DFT results

formula & symmetry & system & theory & volume [Å³ per atom] & experimental value \\
\hline
ZnAgCr4Te8 & F-43m, No. 216 & - & PET-OMat-S (machine-learned potential) & 27.0 & - \\
Ti2WS2Se4 & P3m1, No. 156 & - & r2SCAN+D3(BJ) & 21.1 & - \\
ordered WTe1.25S0.75 & Cm, No. 8 & - & r2SCAN+rVV10 & 23.0 & - \\
TaNb2Cr2N5 & Imm2 & at 15 GPa & PET-OMat-S (machine-learned potential) & 9.6 & - \\
Li2HgSiSe4 & Fmm2 & - & HSE & 24.0 & - \\
Al3CuLiNiY3 & P-62c, No. 190 & +0.8% biaxial strain parallel to (0001) & r²SCAN & 19.6 & - \\
Ni2Hf3Si3Ge & Cm, No. 8 & - & r²SCAN & 15.1 & - \\
Pt5Ni & P4/mmm, No. 123 & - & GGA-PBEsol & 14.3 & - \\
CuRuMg2 & P4/mmm, No. 123 & - & r²SCAN & 14.8 & - \\
CoFe2Cu3 & Pm, No. 6 & 2 GPa & EAM (force field) & 11.8 & - \\
ordered Ag2GeS2Te0.5Se0.5 & Cm, No. 8 & - & r²SCAN & 24.3 & - \\
RhZnSi2 & Pmmn, No. 59 & - & HSEsol & 14.2 & - \\
Fe3Ge & Pm-3m & +3% biaxial strain in the (001) plane & GGA-PBEsol & 11.6 & unstrained Fe3Ge (P63/mmc): volume 12.21 Å³/atom (diffraction) \\
C2N4O4Te3 & C2/c, No. 15 & [100] axis strained uniaxially by +1% & rVV10 & 17.4 & - \\
Au2In3P5 & P4/mmm, No. 123 & - & GGA-PBEsol & 20.3 & - \\
Al5FeMn4 & P4/mmm, No. 123 & - & GGA-PBEsol & 12.4 & - \\
ScGaIn4N6 & Pmm2, No. 25 & - & GFN1-xTB (tight binding) & 13.3 & - \\
CuAl2-type In2Ag & - & [001] axis strained uniaxially by -1.5% & GGA-PBEsol & 21.5 & unstrained In2Ag (I4/mcm): volume 22.17 Å³/atom (diffraction) \\
NbMoCr3C2 & Cm & +1% uniaxial strain along [001] & GGA-PBEsol & 10.6 & - \\
Pb2NiSr & Cmcm, No. 63 & 4.5 GPa & r²SCAN & 24.8 & - \\
BeLiNaGeSe4 & I-4, No. 82 & [001] axis strained uniaxially by +1% & DFT-LDA & 21.9 & - \\
BiZnEu & P63/mmc, No. 194 & - & r²SCAN & 27.2 & - \\
Co5SnAs2 & Immm & - & r2SCAN+rVV10 & 13.2 & - \\
Sc2Rh4ZnSn & R-3m & - & r²SCAN & 15.5 & - \\
BaAgCuBi2 & P4/nmm & - & MS0 & 26.6 & - \\
ScGeNO2 & I212121 & - & r²SCAN & 10.2 & - \\
La2SiBr2 & R-3m & - & r2SCAN+D3(BJ) & 33.5 & - \\
Sc4CSeS2 & Imma, No. 74 & Imma configuration, 62% heteroatomic pairs & r²SCAN & 17.2 & - \\
HfN & P63/mmc & - & PET-OMAD-S (machine-learned potential) & 11.3 & HfN (Fm-3m): volume 11.53 Å³/atom (diffraction) \\
Hf2CSe MAX phase & - & - & DFT-LDA & 15.1 & - \\
cubic ferroferric oxide & - & - & MACE-MPA-0 (machine-learned potential) & 11.4 & volume 10.50 Å³/atom (diffraction) \\
CuBC4N4 & P-43m & - & r²SCAN & 15.6 & - \\